DFT results

[PBE] AlLiSc2 (Fm-3m, #225): crystallographic density Dx = 2.56 g/cm^3, energy above the convex hull of competing phases = 31 meV/atom, cohesive energy Ec = 3.55 eV/atom, DOS at EF = 0.95 per eV per atom
[HSE06] Mg3Nb2O8 (Cmce): magnetic moment per atom = 0.00 μB/atom
[r2SCAN+U] CsFe3O6 (P312, #149) (remark: the magnetic order is undecided): largest atom-resolved magnetic moment = 3.95 Bohr magnetons, spontaneous magnetization = 0.22 T, energy advantage of parallel spin alignment over the best alternative arrangement = -29 meV per magnetic atom
[r2SCAN] CeNi5Sb3 (Cmcm, #63): computed band gap Eg = 0.00 eV
[PBE] SrSiF6 (strontium silicofluoride) (R-3m, #166): mean atomic volume = 12.3 Å³ per atom
[r2SCAN+rVV10] Nd4O9 (C2/m, #12) (remark: 4f moments left out): magnetic moment per atom = 0.00 μB/atom
[r2SCAN] BMgRh6Ti (F-43m, #216): magnetic moment per atom = 0.00 μB/atom
[r2SCAN+D4] BiSb2Se2 (C2/m): mean atomic volume = 29.7 Å³ per atom
[r2SCAN] EuLi2N2NbO2 (Fmm2, #42): crystallographic density Dx = 5.51 g/cm^3, cohesive energy Ec = 5.24 eV/atom
[r2SCAN] KSnAs (P63mc): mean atomic volume = 31.7 Å³ per atom [experiment: volume = 31.21 Å³/atom (diffraction)]
[PBE] AgScSn (Ima2, #46): magnetic moment per atom = 0.00 μB/atom
[PBE] Pt2ScW5 (P4/mmm, #123): formation energy from the elements = -0.18 eV/atom
[PBE] BeIr (Pm-3m, #221): crystallographic density Dx = 15.23 g/cm^3, energy above the convex hull of competing phases = -254 meV/atom, cohesive energy Ec = 6.09 eV/atom, DOS at EF = 0.60 per eV per atom
[r2SCAN] Ge2LaMnZn (I-4m2, #119): crystallographic density Dx = 6.83 g/cm^3, cohesive energy Ec = 3.88 eV/atom, DOS at EF = 0.273 per eV per atom
[r2SCAN] B4GeTi2V (P3m1, #156): crystallographic density Dx = 5.40 g/cm^3, energy above the convex hull of competing phases = 58 meV/atom, cohesive energy Ec = 6.22 eV/atom, DOS at EF = 0.37 per eV per atom
[r2SCAN] Cs3AlO3 (C2/m): crystallographic density Dx = 4.93 g/cm^3, energy above the convex hull of competing phases = 8 meV/atom, cohesive energy Ec = 4.11 eV/atom
[r2SCAN+U] F5MgNi (P-1, #2): crystallographic density Dx = 3.82 g/cm^3, energy above the convex hull of competing phases = 57 meV/atom
[r2SCAN+U] Ba2CoO7Ti2 (C2/c, #15): crystallographic density Dx = 5.08 g/cm^3, energy above the convex hull of competing phases = 159 meV/atom
[r2SCAN] H3KMn (Pm-3m, #221): maximum spin polarization of the current over all directions = 0.0 %, maximum altermagnetic spin splitting = 0.00 eV, average altermagnetic spin splitting = 0.000 eV
[r2SCAN+rVV10 fit to orders, Monte Carlo] AgBr6FeK2 (P2_1/c, #14), transition: Néel: Néel point from a spin-model fit to magnetic orders = 70 K
[PBE] ZrNi2ZnSb2 (P-4m2): magnetic moment per atom = 0.00 μB/atom
[r2SCAN] Ba3YRu2O9 (P63/mmc): formation energy from the elements = -2.52 eV/atom
[r2SCAN] O11P4Sr (P1, #1): clamped-ion permittivity ε∞ computed with the r2SCAN functional = 2.30
[HSE06] AuLuSn (F-43m, #216): computed band gap Eg = 0.14 eV
[HSE06] cristobalite-type BPO4 (I-4): computed band gap Eg = 9.60 eV
[PBE0] BeO3Si (Aem2, #39): magnetic moment per atom = 0.00 μB/atom
[rev-vdW-DF2] LuOBr (lutetium oxide bromide) (P4/nmm, #129): mean atomic volume = 19.7 Å³ per atom [experiment: volume = 19.73 Å³/atom (293 K, diffraction)]
[r2SCAN] MgOs2W (Fm-3m, #225): mean atomic volume = 14.8 Å³ per atom
[r2SCAN] Be5Mn9Si13 (I4mm, #107): mean atomic volume = 10.4 Å³ per atom
[r2SCAN] HgO2Sr (R-3m, #166): G-modulus = 14 GPa, E-modulus = 39 GPa
[r2SCAN] As3CoMn3Pd2 (Amm2, #38): G-modulus = 36 GPa, E-modulus = 96.6 GPa
[PBE] Nb7Sb (P4/mmm, #123): crystallographic density Dx = 8.63 g/cm^3, cohesive energy Ec = 6.50 eV/atom, DOS at EF = 0.96 per eV per atom